Simulation summary

When ordered CdS₀.₅Se₀.₅ (space group P4̄m2, no. 115) (+1.5% equibiaxial strain in (001)) is calculated with vdW-DF-cx, the calculated band-gap energy is 0.78 eV. When NbSiO4 (space group P2) is calculated with r²SCAN (remark: doubtful), the D(E) averaged from about 0.4 eV below to about 0.4 eV above EF is 0.345 states/eV per atom. We ran GGA-PBEsol on SrAu₂O₄ (space group I4₁/a, no. 88) and found that its electron band mass is 2.28 mₑ. We ran GGA-PBE on PbBi (space group P4/mmm) and found that its D(E) averaged from about 0.2 eV below to about 0.2 eV above EF is 0.528 states/eV per atom and its average band velocity magnitude at EF is 11.02 10⁵ m/s. We ran r²SCAN on In2AlP3 (space group I-4m2) and found that its K0 is 76 GPa. When NbRh (space group P4/mmm, no. 123) is calculated with GGA-PBEsol, the Debye temperature from elastic wave velocities is 389.0 K. When Sn₄S₂SeTe (space group Pm, no. 6) is calculated with optB86b-vdW, the volume per atom is 27.3 Å³ per atom. We ran PET-OMat-S (machine-learned potential) on Au5Sb (space group R32) (-1.6% biaxial strain in the (0001) plane) and found that its strain-induced change in total energy is 2.314 meV per atom and its avg. in-plane stress (+ = tension) is -1.476 GPa. We ran GGA-PBE on ordered SnS₀.₅Se₀.₅ (space group R3̄m, no. 166) (-1.5% equibiaxial strain in (112̄0)) (remark: without LO-TO splitting) and found that its highest phonon wavenumber at q = 0 (without LO–TO splitting) is 188 cm⁻¹. We ran PET-MAD-S 1.6 (machine-learned potential) on B20 cobalt monogermanide (at p = 8 GPa) (remark: without LO-TO splitting) and found that its highest phonon wavenumber at q = 0 (without LO–TO splitting) is 319 cm⁻¹. When AuCuSn₂ (space group Pmma, no. 51) (+1.5% shear, axes [100] and [001]) is calculated with GGA-PBEsol, the D(E) averaged from about 0.2 eV below to about 0.2 eV above EF is 0.350 states/eV per atom, the strain-induced change in total energy is 0.546 meV per atom and the shear stress τ is 0.562 GPa. We ran PET-MAD-S 1.6 (machine-learned potential) on hexagonal diamond tin and found that its volume per atom is 35.5 Å³ per atom. Experiment gives Sn (I41/amd) a volume of 27.06 Å³/atom (298 K, diffraction). When W₃MoSe₄Te₄ (space group Pmm2, no. 25) (-1.5% equibiaxial strain in (010)) is calculated with PBE+D3(BJ), the electron band mass is 0.51 mₑ. When 1T-zirconium diselenide (in the unit cell of SnSe₂) is calculated with r²SCAN, the calculated minimum direct energy gap is 1.092 eV. As measured, unstrained ZrSe2 (P-3m1) has a smallest direct gap of 1.61 eV. When CrMn₂GaN (space group P4/mmm, no. 123) (P4/mmm-ordered, unlike-pair fraction 67%) is calculated with DFT-LDA, the crystal density is 7.988 g/cm3 and the average distance from each atom to its closest neighbor is 2.005 Å. We ran PET-MAD-S 1.6+D3(BJ) (machine-learned potential) on CaCu2O2 (space group I41/amd) (at 20 GPa) and found that its volume per atom is 10.9 Å³ per atom.